Computed values

When CdCl2-type NiCl2 (R-3m) is calculated with r²SCAN+U, the net moment is 0.00 μB/atom. We ran PBE on trigonal CaLa2MgAl2 (P-3m1) and found that its net moment is 0.00 μB/atom. We ran r²SCAN+rVV10 on K5NaP2 (P3m1) and found that its density is 1.78 g/cm³, its energy above competing phases is 41 meV/atom and its cohesive energy is 1.95 eV/atom. We ran HSEsol on cubic Ba2SbBr (Fm-3m) and found that its calculated least direct gap is 1.83 eV, its density is 5.66 g/cm³ and its energy above competing phases is 67 meV/atom. We ran r2SCAN on Li3TaS4 (P2/c) and found that its volume is 17.1 Å³/atom. We ran r2SCAN on Ba3MgO4 (Cmc21) and found that its energy of formation is -2.69 eV/atom. We ran r²SCANh on BaMg2Sb2 (P-3m1) and found that its calculated least direct gap is 2.40 eV, its calculated band gap with spin-orbit coupling is 1.38 eV, its density is 4.39 g/cm³ and its energy above competing phases is -115 meV/atom. As measured, it has a density of 4.47 g/cm³ (Al2CaSi2 type, X-ray density). When Cs2AgTaS4 (F222) is calculated with HSE06, the calculated band gap is 3.38 eV. We ran r2SCAN on trigonal LiScCu2Sb2 (P-3m1) and found that its density is 6.41 g/cm³, its energy above competing phases is 41 meV/atom, its cohesive energy is 3.59 eV/atom and its states at Fermi level is 0.11 per eV per atom. We ran PBE on rhombohedral Li15Al2Si3 (R3m) and found that its density is 1.32 g/cm³, its energy above competing phases is 13 meV/atom, its cohesive energy is 2.44 eV/atom and its states at Fermi level is 0.19 per eV per atom. We ran r²SCANh on trigonal LiCaAlF6 (P312) and found that its energy of formation is -3.91 eV/atom. We ran PBE on LaCu2 (P6/mmm) and found that its shear modulus is 17.5 GPa and its Young's modulus is 48 GPa. We ran HSE06 on CuI (C2/m) and found that its calculated least direct gap is 0.40 eV. As measured, CuI (F-43m) has a band gap of 2.94 eV (300 K, direct). When tetragonal FeGaReO6 (P-42_1m) is calculated with r²SCAN+rVV10, the energy of formation is -1.82 eV/atom. When orthorhombic LaCrS3 (Pnma) is calculated with r²SCAN+rVV10, the largest atomic moment is 2.71 μB, the magnetisation is 0.00 T and the lead of parallel spins over the best other order is -10 meV per magnetic atom. We ran r2SCAN on CeIr4B4 (P42/n) and found that its volume is 12.9 Å³/atom. We ran r2SCAN on hexagonal YMgTl (P6_3mc) and found that its bulk modulus is 55 GPa. When elpasolite K2NaScF6 is calculated with HSE06, the calculated band gap is 9.29 eV. When cubic K2SnCl6 is calculated with r²SCAN+rVV10, the density is 2.82 g/cm³, the energy above competing phases is 6 meV/atom and the cohesive energy is 3.25 eV/atom. Measurements on it find a density of 2.687 g/cm³ (specific gravity). When cubic WSeBr (F-43m) is calculated with HSE06, the calculated band gap is 1.82 eV. We ran r²SCAN+D4 on monoclinic Ga2S3 (P2_1/c) and found that its volume is 22.9 Å³/atom. In the lab, Ga2S3 (Cc) shows a volume of 21.34 Å³/atom (294 K, diffraction). When rhombohedral ordered AgI0.5Cl0.5 (R-3m) is calculated with r²SCAN+rVV10, the net moment is 0.00 μB/atom. When tetragonal Eu2O2Te (I4/mmm) is calculated with r2SCAN, the net moment is 2.44 μB/atom. When monoclinic Li2Cu2O3 (C2/m) is calculated with r2SCAN, the net moment is 0.00 μB/atom. When monoclinic CuS (C2/m) is calculated with PBE, the energy of formation is -0.11 eV/atom. Experimentally, CuS (P63/mmc) has a formation enthalpy of -53.1 kJ/mol (298 K). We ran r2SCAN on hexagonal DyAgGe (P-62m) (remark: 4f moments left out) and found that its net moment is 0.00 μB/atom. When triclinic KLi3PbO4 (P-1) is calculated with r2SCAN, the density is 4.97 g/cm³, the energy above competing phases is -4 meV/atom and the cohesive energy is 3.88 eV/atom. We ran PBE on orthorhombic BaMgPd (Pnma) and found that its shear modulus is 15 GPa and its Young's modulus is 38 GPa. When monoclinic FeSbTe (P2_1/c) (non-spin-polarized) is calculated with r2SCAN, the density is 8.29 g/cm³ and the cohesive energy is 3.13 eV/atom. In experiments on FeSbTe (arsenopyrite type, P21/c), the density is 7.97 g/cm³ (298 K, X-ray density). When cubic EuPt2 (Fd-3m) is calculated with PBE, the shear modulus is 59 GPa and the Young's modulus is 155 GPa. We ran r²SCAN+U on titanite-type MnSi2O5 and found that its volume is 9.7 Å³/atom. We ran r2SCAN on tetragonal YHg2 (I4/mmm) and found that its bulk modulus is 65 GPa.